First-principles data

Q: What does DFT-r2SCAN give for PbYO2Cl (space group I4mm)?
A: The volume per atom is 20 A^3/atom.

Q: What does r2SCAN+rVV10 give for Ti3AgS6 (space group R-3)?
A: The volume per atom is 19 A^3/atom.

Task: estimate the DFT-r2SCAN result for KBaPt6Ge2 (space group I4mm).
Answer: volume per atom 20 A^3/atom

Q: What does DFT-PBEsol give for AlB2-type tantalum diboride?
A: The volume per atom is 9 A^3/atom.
In the lab, it shows a volume of 8.98 Å³/atom (diffraction).